Computed values

Ir1 Ti2 (Fd-3m, No. 227) by PET-OMAD-S (machine-learned potential) → V/N 16 Å³/atom
skippenite (Bi2Se2Te), (11-20) biaxial strain, ε = +3% by vdW-DF-cx → calculated bandgap energy 0.8 eV; vs expt.: unstrained Bi2Se2Te (alloy, R-3m): band gap 0.25 eV (ARPES at 10-80 K)
Co3 Ga2 (P4/mmm, No. 123) by DFT (r2SCAN) (remark: doubtful) → formation energy per atom -0.2 eV/atom
BaSrHgGe (F-43m) by DFT (PBEsol) → lowest zone-center optical phonon frequency (negative if imaginary) 56.09 cm^-1